* KSb5S8 (Pc): rev-vdW-DF2 mean atomic volume 25.8 A^3/atom
* Cs2CO3 (No. 14): MS2 mean atomic volume 21.5 A^3/atom; vs measured: volume 21.21 Å³/atom (diffraction)
* cubic RbBH4 (F-43m): revPBE mean atomic volume 15.9 A^3/atom
* L21 GaHfPd2: AM05 mean atomic volume 15.9 A^3/atom
* KBH4 (No. 137): revPBE+D3 mean atomic volume 11.9 A^3/atom; vs measured: volume 12.01 Å³/atom (diffraction)
* CsCl-type AlIr: PBE+D3 mean atomic volume 13.3 A^3/atom
* Al4CaO7 (No. 15): MS2 mean atomic volume 12.4 A^3/atom; vs measured: volume 12.32 Å³/atom (diffraction)
* FeSb2O4 (P42/mbc): vdW-DF3-opt2 mean atomic volume 15.2 A^3/atom; vs measured: volume 15.60 Å³/atom (diffraction)
* CsB3O5 (No. 19): revTPSS mean atomic volume 14.1 A^3/atom; vs measured: volume 13.49 Å³/atom (diffraction)
* Co3YB2 (No. 191): r²SCAN mean atomic volume 10.8 A^3/atom; vs measured: volume 11.18 Å³/atom (diffraction)
* Be3Al2Si6O18 (P6/mcc): PBE0 mean atomic volume 11.7 A^3/atom; vs measured: volume 11.63 Å³/atom (diffraction)
* Cr2HgS4 (No. 227): r²SCAN0 mean atomic volume 19.4 A^3/atom
* chalcopyrite SnZnP2: PBEsol mean atomic volume 22.3 A^3/atom
* Rb2ZrF6 (P-3m1): vdW-DF-cx mean atomic volume 17.6 A^3/atom; vs measured: volume 17.60 Å³/atom (diffraction)
* Co2ZnO4 (No. 227): BEEF-vdW mean atomic volume 9.8 A^3/atom
* anglesite (PbSO4) (No. 62): rVV10 mean atomic volume 13.6 A^3/atom
* LaIr2 (Fd-3m): PET-OMATPES (a learned potential that was trained on r²SCAN), at its own relaxed structure and not DFT's mean atomic volume 19.1 A^3/atom; vs measured: volume 18.92 Å³/atom (diffraction)
* CdCs2Ge3S8 (No. 19): PBE mean atomic volume 32.1 A^3/atom; vs measured: volume 28.32 Å³/atom (293 K, diffraction)
* KOH (P21/c): rVV10 mean atomic volume 13.7 A^3/atom; vs measured: volume 14.04 Å³/atom (diffraction)
* Ni12LaB6 (No. 36): AM05 mean atomic volume 10.0 A^3/atom; vs measured: volume 10.37 Å³/atom (diffraction)
* K2Au2SnS4 (P-1): revPBE mean atomic volume 37.5 A^3/atom; vs measured: volume 26.85 Å³/atom (diffraction)
* UB2 (P6/mmm): rVV10 mean atomic volume 11.3 A^3/atom; vs measured: volume 11.28 Å³/atom (diffraction)
* ErCl3 (No. 12): revPBE+D3 mean atomic volume 28.9 A^3/atom
* NbS2Cl2 (No. 12): r²SCAN0 mean atomic volume 22.9 A^3/atom; vs measured: volume 21.75 Å³/atom (diffraction)